{"formula": "monoclinic Cd2BN2Cl", "sg": "C2/c, #15", "xc": "r2SCAN meta-GGA", "electron effective mass m* [mₑ]": 0.41}
{"formula": "trigonal PbGe2SSe2", "sg": "P-3m1, #164", "xc": "optB88-vdW", "ΔE_f [eV atom⁻¹]": -0.47}
{"formula": "rhombohedral Hg2Zn3S2Te3", "sg": "R3m, #160", "case": "(10-10) biaxial strain, ε = -0.5%", "xc": "r2SCAN meta-GGA", "average volume per atom [Å³ per atom]": 27.3}
{"formula": "monoclinic IrSbP", "sg": "P21/c, #14", "xc": "DFT (PBEsol)", "remark": "doubtful", "mean clamped-ion dielectric constant": 19.30, "static refractive index n(0) averaged over directions": 4.393}
{"formula": "trigonal CdZn3Se3Te", "sg": "P3m1, #156", "case": "[11-20] axis strained uniaxially by -0.75%", "xc": "DFT (PBEsol)", "strain energy per atom [meV per atom]": 0.193, "uniaxial stress (tension positive) [GPa]": -0.386}
{"formula": "trigonal In2ZrCl6", "sg": "P-3m1, #164", "xc": "r²SCAN+rVV10", "calculated density [g cm⁻³]": 3.636, "average nearest-neighbor distance [Å]": 2.639, "cell length a [Å]": 7.021, "cell length c [Å]": 5.708, "avg. 1NN shell distance (Cl site) [Å]": 2.467}
{"formula": "tetragonal Lu2GaAl2N5", "sg": "I-4m2, #119", "xc": "DFT (PBEsol)", "reciprocal of the direction-averaged inverse hole effective mass [mₑ]": 1.252, "G_VRH [GPa]": 51.48, "Young's modulus (Voigt–Reuss–Hill average) [GPa]": 139.5, "C11 [GPa]": 283.4, "C12 [GPa]": 66.17}
{"formula": "HfTi2Ir9", "sg": "P-3m1", "xc": "TM", "average volume per atom [Å³ per atom]": 14.5}
{"formula": "Li4CuBr5", "sg": "R3m", "xc": "B3PW91", "calculated bandgap energy [eV]": 3.64}
{"formula": "NiRhF6", "sg": "R-3", "xc": "r2SCAN meta-GGA", "average volume per atom [Å³ per atom]": 11.7}
{"formula": "KLiZnSe2", "sg": "I-4m2", "xc": "r2SCAN meta-GGA", "average volume per atom [Å³ per atom]": 23.2}
{"formula": "monoclinic AuTlBr4", "sg": "C2/m, #12", "case": "(010) biaxial strain, ε = -2.25%", "xc": "CAM-B3LYP", "calculated bandgap energy [eV]": 3.87}
{"formula": "trigonal FeCo2Ir6", "sg": "P-31m, #162", "xc": "SevenNet-l3i5 (machine-learned potential)", "remark": "not the ground state", "K_0 [GPa]": 224}
{"formula": "monoclinic Y2TaNbSe8", "sg": "C2, #5", "xc": "r2SCAN meta-GGA", "minimum optical phonon frequency ω_min at the Γ point (imaginary modes negative) [cm^-1]": 58.79}
{"formula": "tetragonal Hf2Sn", "sg": "I4/mcm, #140", "xc": "DFT-LDA", "remark": "without LO-TO splitting", "maximum zone-center phonon frequency (no LO-TO splitting) [cm^-1]": 270}
{"formula": "cristobalite-type AlPO4", "sg": "I-4, #82", "case": "(001) biaxial strain, ε = -3%", "xc": "DFT (PBEsol)", "average volume per atom [Å³ per atom]": 14.9, "observed": "unstrained AlPO4 (P3121): volume = 12.86 Å³/atom (diffraction)"}